Calculated properties

Crystal  Symmetry  System  Functional  Remark  Result  observed
Bi3SbS3Te3  Cm  -  DFT (PBEsol)  without LO-TO splitting  highest optical phonon frequency at Γ 228 cm⁻¹  -
rhombohedral LiAlS2  R3m, #160  -  DFT (PBE)  -  formation energy -1.1 eV atom⁻¹  -
alpha-CsCl  Pm-3m, #221  (110) surface, 17.3 Å slab  DFT (PBE)  -  theoretical min. direct gap 4.698 eV  bulk CsCl (Pm-3m): band gap = 8.3 eV
Ba2CaWO6  I4/m  neutral O vacancy (6-fold site), 30-atom cell  DFT (PBE)  -  theoretical energy gap between occupied and unoccupied states 0.000 eV  -
tetragonal Ru2PtNi2Al5  P4/mmm, #123  (110) surface, 8.5 Å slab  r2SCAN meta-GGA  -  γ_surf 1.8 J/m^2  -
Zn6SSe3Te2  P3m1  neutral Te vacancy (site 2 of 2), 36-atom cell, from the pure elements  vdW-DF-cx  doubtful: it includes the strain energy of another functional's geometry  defect formation enthalpy ΔHf 3.4 eV  -
orthorhombic ordered Sn0.5Ge0.5O2  Cmmm, #65  N incorporated on the O sublattice (NO) (next to 2 Ge and 1 Sn), 1/16 substitution  PBE0  -  theoretical widest DOS gap near the Fermi level EF 3.619 eV; theoretical energy gap between occupied and unoccupied states 3.619 eV; net spin magnetisation per cell 1 Bohr magnetons; largest on-site spin moment 0.639 Bohr magnetons  -
monoclinic SrPbBr2I2  C2/m, #12  -  PBE+D3(BJ)  -  V/N 41 A^3/atom  -
orthorhombic TiAl4  Immm, #71  -  DFT (PBE)  -  lattice parameter a 2.999 Å; unit-cell parameter b 3.904 Å; c lattice constant 14.04 Å; calculated density 3.148 g cm⁻³; ⟨dNN⟩ 2.754 Å; shortest nearest-neighbor distance 2.735 Å  -
monoclinic Ag2Mg4Ga2Se7S  Pm, #6  -  PET-MAD-S 1.6 (machine-learned potential)  -  isotropic shear modulus μ (Hill approximation) 17.44 GPa; E_VRH 46.94 GPa; Γ-point frequency of the computational cell's topmost phonon branch 340.8 cm⁻¹; ΔE_mix vs. Pmn21 AgMg2GaS4 and Pmn21 AgMg2GaSe4 0.259 meV per atom; Poisson's ratio (Voigt–Reuss–Hill average) 0.346; polycrystalline longitudinal sound velocity 4.161 km/s  -
cubic SrF2  -  (111) surface, 6.6 Å slab  r2SCAN meta-GGA  -  theoretical min. direct gap 7.238 eV  -
rhombohedral FeCl2  R-3m, #166  -  r2SCAN meta-GGA  -  total magnetic moment per atom 1.3 Bohr magnetons per atom  saturation moment per atom = 1.467 μB (single crystal, in a saturating field, 4.2 K, saturation magnetisation above the metamagnetic transition)
tetragonal LaAgCoGe2  I-4m2, #119  (100) surface, 8.4 Å slab  DFT (PBEsol)  -  theoretical band gap Eg 0.0 eV  -
TaV  P21/m  (100) surface, 11.0 Å film  RPBE  -  density of states within about 0.2 eV of the Fermi energy 1.556 states/eV per atom  -
PdPtGe2  Pmn21  -  DFT (PBEsol)  -  density of states within about 0.4 eV of the Fermi energy 0.277 states/eV per atom; ΔE_mix vs. Pnma PtGe and Pnma PdGe -11.16 meV per atom  -
double perovskite Sr2NiMoO6  I4/m, #87  Fe incorporated on the Ni sublattice (FeNi), 1/4 substitution  DFT (PBEsol)  doubtful  substitution energy E_sub -0.9 eV  -